Computed values

A sheet of GeNBr was studied in HSE06@PBE, where its calculated Eg equals 2.5 eV.
orthorhombic SnCaRb2IBr5 in No. 47 was studied in PBEsol, where its ΔEf equals -1.6 eV per atom.
Within PBEsol, orthorhombic Sn2HfSiO8 in No. 65 (+3% biaxial strain in the (001) plane, other dimensions held) is found to have a lowest optical-branch frequency at the BZ center (negative for an imaginary mode) of 105.9 cm⁻¹, an average electronic part of the relative permittivity of 4.574 and a zero-frequency electronic refractive index (directional average) of 2.139.
Within PET-OMAD-S (machine-learned potential), trigonal ordered LiGaS0.5Se1.5 in No. 156 (remark: doubtful: it includes the strain energy of another functional's geometry) is found to have a ΔEf of -0.6 eV per atom.
trigonal ordered ReS1.25Se0.25Te0.5 in No. 156 (at 2 GPa) was studied in PBE+D3(BJ), where its net magnetization equals 0.0 μ_B/atom.
L12 Pt3Zn in Pm-3m was studied in CHGNet 0.3.0 (machine-learned potential), where its average volume per atom equals 15 Å^3/atom. In experiments on it, the volume is 14.75 Å³/atom (diffraction).
Within PBEsol, cubic PdPtV6 in No. 200 (-1.5% biaxial strain in the (001) plane) is found to have a calculated Eg of 0.0 eV.
Within LDA, orthorhombic Si3N2O3 in No. 36 (remark: doubtful) is found to have an orientationally averaged effective hole mass (harmonic average) of 1.567 mₑ.